{"formula": "Al5 N4 P1", "sg": "Imm2", "xc": "DFT (PBEsol)", "formation energy per atom [eV per atom]": -1.13}
{"formula": "C1 Ga2 Mo2", "sg": "P63/mmc", "measured": "band gap = 0 eV (metallic, no gap)", "xc": "MN12-SX", "calculated bandgap [eV]": 0.00}
{"formula": "ordered Cs0.5Rb1.5Se", "sg": "P-4m2", "xc": "r²SCAN+D3(BJ)-ATM", "calculated bandgap [eV]": 2.11}
{"formula": "ordered Rb0.5K1.5ZnAsH", "sg": "Pm", "xc": "M06-SX", "calculated bandgap [eV]": 2.34}
{"formula": "Au1 Ni1 Te1", "sg": "F-43m", "case": "constrained to the NiCuTe lattice", "xc": "WC", "average DOS within approximately ±0.2 eV of the Fermi level [states/eV per atom]": 0.393, "⟨v_F⟩ [10⁵ m/s]": 7.814, "max. atomic spin moment m_s [μB]": 0.000}
{"formula": "ordered Ta0.5Nb0.5Co3Al2", "sg": "I4/mmm", "case": "-2.25% (001) biaxial strain", "xc": "MACE-MPA-0 (machine-learned potential)", "volume per atom [Å3/atom]": 12.3}
{"formula": "Cu2As", "sg": "Fm-3m", "xc": "MACE-MPA-0 (machine-learned potential)", "formation energy per atom [eV per atom]": 0.04}
{"formula": "Ge1 Ir1 Mn1 Mo1", "sg": "Imm2", "xc": "PBEsol+DMFT", "largest local d moment surviving at long times in the paramagnet [μB]": 2.804, "largest instantaneous d-shell magnetic moment [μB]": 3.117}
{"formula": "C4 N6", "sg": "Cmce", "measured": "volume = 14.21 Å³/atom (150 K, diffraction)", "xc": "vdW-DF3-opt1", "volume per atom [Å3/atom]": 13.0}
{"formula": "ordered CdS0.5Se0.5", "sg": "Pmn21", "xc": "r²SCANh", "calculated bandgap [eV]": 1.75}
{"formula": "wolframite-type GaTaO4", "sg": "P2/c", "case": "-1.2% (001) biaxial strain", "xc": "DFT (r2SCAN)", "lowest zone-centre optic mode frequency (negative when imaginary) [1/cm]": 117.5}
{"formula": "Hf2 Te6 Ti1", "sg": "P-3m1", "case": "+2% equibiaxial strain in (0001), other strain components zero", "xc": "HSE12s+SOC", "calculated bandgap [eV]": 0.00}
{"formula": "Ga2SiSe", "sg": "I-42d", "case": "-0.5% biaxial strain in the (100) plane", "xc": "DFT (PBEsol)", "volume per atom [Å3/atom]": 22.8}
{"formula": "MgNbVO2F8", "sg": "Cm", "xc": "rVV10", "volume per atom [Å3/atom]": 15.1}
{"formula": "H1 I1 N2 Sr4", "sg": "R-3m", "xc": "HLE16", "CBM effective mass [mₑ]": 1.12}
{"formula": "Ag1 Cl6 Na2 Rh1", "sg": "R3", "xc": "r²SCAN+D3(BJ)", "formation energy per atom [eV per atom]": -1.33}
{"formula": "Ag2 Ga1 Sn1", "sg": "P4/mmm", "xc": "DFT (PBEsol)", "product of resistivity and electron mean free path along the c direction [10⁻¹⁶ Ω m²]": 9.779}
{"formula": "La2 P1", "sg": "I41/amd", "xc": "MACE-MPA-0 (machine-learned potential)", "volume per atom [Å3/atom]": 34.0}
{"formula": "As1 Br1 Cd2", "sg": "I-42d", "xc": "r²SCAN+D3(BJ)", "hole eff. mass (directional harmonic avg.) [mₑ]": 0.880}
{"formula": "Ga2 Si1 Zr1", "sg": "P4/mmm", "xc": "PET-MAD-S 1.6 (machine-learned potential)", "B_0 [GPa]": 87}
{"formula": "Hf1 Sc2 Te4", "sg": "Cmmm", "case": "+1% (001) biaxial strain", "xc": "DFT (r2SCAN)", "average DOS within approximately ±0.2 eV of the Fermi level [states/eV per atom]": 0.610, "strain-induced change in total energy [meV per atom]": 1.877, "average in-plane stress (tensile positive) [GPa]": 1.042}
{"formula": "Cu1 Hf1 Zr4", "sg": "P4/mmm", "xc": "LDA (VWN)", "average DOS within approximately ±0.2 eV of the Fermi level [states/eV per atom]": 1.223}
{"formula": "Au1 Ni4 Sn3", "sg": "P4/mmm", "xc": "OFR2", "average DOS within approximately ±0.2 eV of the Fermi level [states/eV per atom]": 0.449}
{"formula": "As1 Ca2 I1", "sg": "R-3m", "measured": "volume = 31.10 Å³/atom (diffraction)", "xc": "PET-OMAD-S (machine-learned potential)", "volume per atom [Å3/atom]": 29.8}